wurtzite AlN (space group No. 186), defect pair of the H interstitial and B at the Al position, charge state -1 | r²SCAN (remark: such values missed their lab check, which had only other elements) | initial-state chemical shift of the Al 2p binding energy with respect to the defect-free host, averaged over 2 atoms located 2.1 Å from the center of the defect: -0.34 eV | initial-state chemical shift of the Al 2p binding energy with respect to the defect-free host, averaged over 2 atoms located 2.6 Å from the center of the defect: -0.32 eV | initial-state ΔBE(Al 2p) vs. defect-free crystal (single atom at r = 3.1 Å from defect center): -0.32 eV | initial-state chemical shift of the Al 2p binding energy with respect to the defect-free host, averaged over 2 atoms located 3.3 Å from the center of the defect: -0.38 eV | Al 2p BE(defective) − BE(pristine), initial state only, 2-atom mean for the lower-valued of 2 kinds of site at 4.3 Å from the defect centre: -1.01 eV | initial-state Al 2p core-level binding energy shift relative to the pristine crystal for an atom 4.3 Å from the defect center (higher value of 2 inequivalent site types at that distance): -0.95 eV
amorphous GaZnO_x (Ga/Zn = 1/5), O atom (bonded to 1 Ga and 2 Zn; 3.71 Å from the defect) at an O vacancy (charge 0; the missing O was bonded to 4 Zn; nearest metals Zn at 1.5 Å, Zn at 1.6 Å, Zn at 2.3 Å, Zn at 2.4 Å and Zn at 3.6 Å) | r²SCAN (remark: not checked against measurements; a learned potential made the glass; with the core hole its sign may differ) | initial-state O 1s core-level binding energy shift relative to the O average in the defect-free film: -0.38 eV | initial-state O 1s core-level shift (CLS) from the same atom's binding energy in the pristine structure: -0.03 eV
YB6 (space group Pm-3m) | r²SCAN | a-axis length: 4.089 Å; vs measured: a = 4.1 Å (single crystal, X-ray diffraction)
InGaZnO4 in the amorphous phase, In atom (neighbours O at 2.10, 2.10, 2.12, 2.22 and 2.33 Å; nearest metal Zn at 2.95 Å; 2.51 Å from the defect) at an O vacancy (charge +1; the missing O was bonded to 1 In and 3 Ga; nearest metals Ga at 2.0 Å, Ga at 2.3 Å, Ga at 2.4 Å, In at 2.5 Å and Ga at 3.7 Å) | r²SCAN (remark: not checked against measurements; a learned potential made the glass; it may ionize in a larger cell; this method's Ga and In couplings were 30 to 70% too small in two measured radicals; the isotropic part lacks core polarization; this form is never the stable one in HSE06) | ¹¹⁵In Fermi contact hyperfine coupling: 120 MHz | smallest-magnitude eigenvalue of the In-115 hyperfine matrix: 117 MHz | ¹¹⁵In hyperfine coupling tensor principal component (intermediate in magnitude): 117 MHz | strongest principal hyperfine coupling to the indium-115 nucleus: 126 MHz
initially bare Cu(111), after adsorbing 18.2 S per nm², 0.66 nm² cell | r2SCAN+rVV10 (remark: a rebuilt layer, which a real surface needn't reach; from a provisional projection) | average ICOHP between added S and its bonded Cu neighbors (5 in all, at least one more than 0.6 Å above it): -1.77 eV | average S-Cu bond order (ICOBI) for added S bonded to 5 Cu (at least one of them more than 0.6 Å above the S): 0.25
decomposition of adsorbed Al(CH3CH(CH2)CH3)2F to adsorbed Al(CH3CH(CH2)CH3)2 and adsorbed F on NiAl(110) terminated by both Al and Ni | r2SCAN+rVV10//rev-vdW-DF2 (remark: the same calculation in rev-vdW-DF2 missed its lab check; no saddle was found on the path; the top lies below the separated reactants or products) | top of the proposed energy profile, referenced to the adsorbed reactant: 0.64 eV | top of the proposed energy profile, with the gas-phase reactant as the zero of energy: -1.28 eV
N2O adsorbed on Ru(0001) already carrying 7.9 CO adsorbates per square nanometre, surface cell area 1.02 nm² | rev-vdW-DF2 | net charge of the adsorbed species by Bader analysis: -1.09 e | Δφ on adsorption: 0.18 eV | harmonic ν_max of the adsorbate: 880 cm-1
tetragonal (P42/nmc) Hf0.5Zr0.5O2, clamped to the polar phase's (101) plane at 0% biaxial strain, in its own lowest orientation, one quasi-random Hf16Zr16O64 cell | GGA-PBEsol (remark: not checked against measurements) | calculated energy gap: 4.24 eV